Calculated properties

According to PET-OMat-S (machine-learned potential), a neutral Au vacancy defect ($\mathrm{Vac_{Au}}$) in Heusler MnAu$_{2}$Al (32-atom cell, from the pure elements) has a ΔE$_{f}$ of 0.9 eV.
At the DFT (PBEsol) level, orthorhombic TiNiGeV(100) (Pmn2$_{1}$, orthorhombic) (6.3 Å film) shows a WF of 4.5 eV.
According to DFT (PBE), a 2D form of VReSe$_{2}$S$_{2}$ has an average nearest-neighbour interatomic distance of 2.398 angstrom, an out-of-plane distance between the outermost atoms of 3.375 angstrom, a cell length a of 3.199 angstrom, a unit cell dimension b of 5.550 angstrom, an average nearest-neighbor distance around S (CN = 3) of 2.364 angstrom and an average nearest-neighbor distance around Se (CN = 3) of 2.503 angstrom.
At the DFT (PBE) level, tetragonal ordered Hf$_{0.5}$Ti$_{0.5}$N (P4/mmm, tetragonal) (remark: doubtful: it includes the strain energy of another functional's geometry) shows a ΔE$_{f}$ of -1.8 eV atom⁻¹.
At the PBE+D3(BJ) level, a sheet of Ga2SeS (P63mc) (2 layers) (remark: doubtful) shows a VBM depth below vacuum of 6.0 eV.
According to PET-OMAD-S+D3(BJ) (machine-learned potential), monoclinic ordered Hf$_{0.8}$Zr$_{0.2}$Se$_{2}$ (C2/m, monoclinic) has a V/N of 23 A^3/atom.
According to HSE06 hybrid DFT, a 2D form of Hf$_{2}$S$_{2}$TeSe has a calculated bandgap energy of 0.7 eV.
According to DFT (PBEsol), a neutral Ga antisite on the As site ($\mathrm{Ga_{As}}$) (next to 1 Al and 3 In) in rhombohedral In$_{2}$GaAlAs$_{4}$ (R3m, rhombohedral) (32-atom cell) (remark: doubtful) has a cell spin magnetic moment of 0.172 Bohr magnetons and a largest atomic spin magnetic moment of 0.022 Bohr magnetons.
According to r2SCAN meta-GGA, Li-site Au ($\mathrm{Au_{Li}}$) in tetragonal lithium aluminide (I4$_{1}$/amd, tetragonal) (under -0.75% of biaxial strain in the (001) plane, 1 in 16) (remark: doubtful: it includes the strain energy of another functional's geometry) has a substitutional energy of -0.2 eV.
At the PBE0@PBE level, a 2D form of 3R-molybdenum diselenide (2 layers) shows a calculated minimum vertical band gap of 2.768 eV. Experiment gives bulk MoSe2 (2H, P63/mmc) a smallest direct gap of 1.69 eV (single crystal, 77 K, A exciton series limit, E perpendicular to c, exciton absorption series).
At the DFT (PBE) level, the (010) surface of TaWGeSi3 (Amm2) (9.2 Å film) (remark: doubtful: it includes the strain energy of another functional's geometry) shows an E$_{surf}$ of 2.1 J m-2.
At the HSE06 hybrid DFT level, a sheet of 2H-SnS2 (P-3m1) (2 layers) shows a VBM depth below vacuum of 7.3 eV. Measurements on SnS2 (P-3m1) find an ionisation energy of 6.44 eV (single crystal, 300 K, slight surface contamination, possible band bending, XPS).
According to DFT (PBE), monoclinic NaV$_{2}$O$_{4}$ (P2/m, monoclinic) has a calculated ε(lowest unoccupied) − ε(highest occupied) of 0.000 eV.
At the rigid-ion Morse (force field) level, rhombohedral cobalt(II) titanate (R$\bar{3}$, rhombohedral) shows a V/N of 11 A^3/atom. In the lab, CoTiO3 (R-3) shows a volume of 10.27 Å³/atom (diffraction).
At the PET-MAD-S 1.6 (machine-learned potential) level, a neutral Ge vacancy defect ($\mathrm{Vac_{Ge}}$) (site 3 of 3) in rhombohedral ordered Ge$_{0.375}$Si$_{0.625}$ (R3m, rhombohedral) (32-atom cell, Si-rich) shows a ΔE$_{f}$ of 3.9 eV.
At the WC level, a (001) thin film of titanium disilicide (about 7 Å thick, with Sn for the outermost Si) shows a mean density of states in a window of roughly ±0.2 eV centred on E$_{F}$ of 0.583 states/eV per atom.
According to MACE-MPA-0 (machine-learned potential), a neutral Hf antisite on the Ti site ($\mathrm{Hf_{Ti}}$) (site 1 of 2) in monoclinic ordered Hf$_{0.25}$Ti$_{0.75}$O$_{2}$ (C2/m, monoclinic) (36-atom cell, from the pure elements) has a ΔE$_{f}$ of -1.5 eV.
According to rev-vdW-DF2, trigonal ordered WS$_{1.75}$Se$_{0.25}$ (P3m1, trigonal) has a calculated largest spacing between adjacent energy levels near the Fermi level of 0.732 eV and a calculated ε(lowest unoccupied) − ε(highest occupied) of 0.732 eV.
At the DFT (PBE) level, trigonal Ga$_{2}$AlP$_{2}$As (P3m1, trigonal) shows a lowest optical phonon frequency at Γ (imaginary shown as negative) of 63.29 cm⁻¹.
At the PBE0 level, T2-MgAl$_{2}$C$_{2}$ (P$\bar{3}$m1, trigonal) shows a calculated largest spacing between adjacent energy levels near the Fermi level of 3.280 eV and a calculated ε(lowest unoccupied) − ε(highest occupied) of 3.280 eV.
According to DFT (PBE), a (11$\bar{2}$0) thin film of In$_{2}$SbBi (about 7 Å thick ({110} on the underlying cubic axes), with P for the outermost Bi) has an average nearest-neighbour interatomic distance of 2.748 angstrom, an out-of-plane distance between the outermost atoms of 5.149 angstrom and a nearest-neighbour distance from a substitution site to the rest of the slab of 2.619 angstrom.
According to r2SCAN meta-GGA, the (100) surface of TlGaSe2 (I4/mcm) (15.6 Å film) has a VBM depth below vacuum of 5.7 eV.
At the vdW-DF-cx level, a 2D form of monoclinic ordered Hf$_{0.4}$Zr$_{0.6}$S$_{2}$ (C2/m, monoclinic) (2 layers) shows a VBM depth below vacuum of 6.4 eV.
At the BLYP level, C40 chromium disilicide (P6$_{2}$22, hexagonal) shows a calculated minimum vertical band gap of 0.526 eV. In experiments on it, the smallest direct gap is 0.67 eV (optical absorption).
According to DFT-LDA, the (100) surface of HfO2 (P42/nmc) (7.1 Å film) has an electron affinity (EA) of 2.5 eV. In the lab, HfO2 (phase not stated) shows an electron affinity of 2.5 eV.
According to DFT-LDA, a 2D form of rhombohedral BiSbBr$_{6}$ (R3, rhombohedral) (1 layer) (remark: doubtful: it includes the strain energy of another functional's geometry) has a ΔE$_{f}$ of -0.9 eV atom⁻¹.
At the DFT (PBEsol) level, full-Heusler TiFe$_{2}$Sn shows a ΔE$_{f}$ of -0.4 eV atom⁻¹.
According to PBE0, cubic ordered Ge$_{2.5}$Si$_{0.5}$N$_{4}$ (F$\bar{4}$3m, cubic) has a calculated largest spacing between adjacent energy levels near the Fermi level of 3.984 eV and a calculated ε(lowest unoccupied) − ε(highest occupied) of 3.984 eV.
At the HSE06 hybrid DFT level, rhombohedral Al$_{5}$P$_{3}$N$_{2}$(11$\bar{2}$0) (R3m, rhombohedral) (3.6 Å film) shows a VBM depth below vacuum of 6.1 eV.
At the DFT-LDA level, rock-salt strontium selenide (Fm$\bar{3}$m, cubic) shows a calculated bandgap energy of 1.9 eV. In experiments on it, the band gap is 3.81 eV (NaCl type, single crystal, 2 K, indirect, X conduction band to Gamma valence band).
At the MACE-MPA-0 (machine-learned potential) level, the (110) surface of Mo3MnAl2 (P4mm) (6.6 Å film) shows an E$_{surf}$ of 2.2 J m-2.
At the DFT (PBEsol) level, the (100) surface of WTiO4 (Cmmm) (13.3 Å film) shows a WF of 4.8 eV.